{"compound": "ordered Sn₀.₂₅Ge₁.₇₅C", "space_group": "P3m1, #156", "method": "DFT (r2SCAN)", "remark": "without LO-TO splitting", "highest zone-center phonon [cm⁻¹]": 674}
{"compound": "Li7O2Cl3", "space_group": "I4/mmm", "system": "at 1.5 GPa", "method": "DFT (PBEsol)", "remark": "without LO-TO splitting", "highest zone-center phonon [cm⁻¹]": 615}
{"compound": "CdI2-type VI2", "space_group": "P-3m1", "system": "+3% uniaxial strain along [1-100], other dimensions held", "method": "r²SCAN+D3(BJ)", "remark": "without LO-TO splitting", "highest zone-center phonon [cm⁻¹]": 203}
{"compound": "AgSn2", "space_group": "Fm-3m", "method": "hybrid DFT (HSE06)", "remark": "without LO-TO splitting", "highest zone-center phonon [cm⁻¹]": 116}
{"compound": "Cs₂LiInCl₆", "space_group": "P3̄m1, #164", "system": "+1.5% uniaxial strain along [1-100]", "method": "hybrid DFT (HSE06)", "remark": "without LO-TO splitting", "highest zone-center phonon [cm⁻¹]": 324, "expt.": "unstrained Cs2LiInCl6 (R-3m): highest zone-centre phonon = 321 cm⁻¹ (powder, Raman)"}
{"compound": "1T-TiS₂", "system": "+3.38% shear strain between [11-20] and [1-100]", "method": "vdW-DF-cx", "remark": "without LO-TO splitting", "highest zone-center phonon [cm⁻¹]": 374}
{"compound": "KLuSe₂", "space_group": "P3̄m1, #164", "system": "+2% biaxial strain in the (10-10) plane", "method": "DFT (PBEsol)", "remark": "without LO-TO splitting", "highest zone-center phonon [cm⁻¹]": 179}
{"compound": "BaSrMgB₂S₆", "space_group": "Cm, #8", "system": "+2% biaxial strain in the (100) plane", "method": "DFT (PBEsol)", "remark": "without LO-TO splitting", "highest zone-center phonon [cm⁻¹]": 850}
{"compound": "ScBiO₃", "space_group": "Cc, #9", "system": "+3% biaxial strain in the (001) plane, other dimensions held", "method": "DFT (PBEsol)", "remark": "without LO-TO splitting", "highest zone-center phonon [cm⁻¹]": 616}
{"compound": "SrRu₂Si₂", "space_group": "I4/mmm, #139", "method": "HSE03", "remark": "without LO-TO splitting", "highest zone-center phonon [cm⁻¹]": 405}
{"compound": "In2Ga2PSb3", "space_group": "P3m1", "system": "on the lattice of In2Ga2AsSb3", "method": "PET-MAD-S 1.6 (machine-learned potential)", "remark": "without LO-TO splitting", "highest zone-center phonon [cm⁻¹]": 306}
{"compound": "MgCd₃Zn₂Se₆", "space_group": "P3m1, #156", "system": "+1.6% biaxial strain in the (11-20) plane", "method": "DFT (PBEsol)", "remark": "without LO-TO splitting", "highest zone-center phonon [cm⁻¹]": 299}
{"compound": "SiH₃I", "space_group": "Pmn2₁, #31", "system": "at 1.5 GPa", "method": "CHGNet 0.3.0+D3(BJ) (machine-learned potential)", "remark": "without LO-TO splitting", "highest zone-center phonon [cm⁻¹]": 2483}
{"compound": "rocksalt TiC", "space_group": "Fm3̄m, #225", "method": "optB88-vdW", "remark": "without LO-TO splitting", "highest zone-center phonon [cm⁻¹]": 507}
{"compound": "ordered Ba₀.₅Sr₀.₅Li₂", "space_group": "Immm, #71", "method": "MACE-MPA-0 (machine-learned potential)", "remark": "without LO-TO splitting", "highest zone-center phonon [cm⁻¹]": 291}
{"compound": "Hf₂GaC", "space_group": "R3̄m, #166", "system": "+0.75% uniaxial strain along [11-20]", "method": "DFT (r2SCAN)", "remark": "without LO-TO splitting", "highest zone-center phonon [cm⁻¹]": 592}
{"compound": "Al5InAs6", "space_group": "P-31m", "method": "DFT (PBEsol)", "remark": "without LO-TO splitting", "highest zone-center phonon [cm⁻¹]": 341}
{"compound": "MgSeO₄", "space_group": "I4̄, #82", "system": "+1.5% biaxial strain in the (001) plane", "method": "DFT (PBEsol)", "remark": "without LO-TO splitting", "highest zone-center phonon [cm⁻¹]": 886}
{"compound": "SrPtSe₆", "space_group": "P1̄, #2", "method": "DFT (PBEsol)", "remark": "without LO-TO splitting", "highest zone-center phonon [cm⁻¹]": 235}
{"compound": "TaW₂Ge₆", "space_group": "C222, #21", "method": "PET-OMat-S (machine-learned potential)", "remark": "without LO-TO splitting", "highest zone-center phonon [cm⁻¹]": 249}
{"compound": "CaZrPd₂", "space_group": "P4/mmm, #123", "method": "DFT (r2SCAN)", "remark": "without LO-TO splitting", "highest zone-center phonon [cm⁻¹]": 206}
{"compound": "Ni3In2Ge", "space_group": "P6/mmm", "system": "-2.4% biaxial strain in the (11-20) plane, other dimensions held", "method": "PET-MAD-S 1.6 (machine-learned potential)", "remark": "without LO-TO splitting", "highest zone-center phonon [cm⁻¹]": 326}
{"compound": "RbTaF₆", "space_group": "Fm3̄m, #225", "method": "DFT (r2SCAN)", "remark": "without LO-TO splitting", "highest zone-center phonon [cm⁻¹]": 693}
{"compound": "Ti₃Mo₃AgCu", "space_group": "R3, #146", "method": "DFT (PBEsol)", "remark": "without LO-TO splitting", "highest zone-center phonon [cm⁻¹]": 290}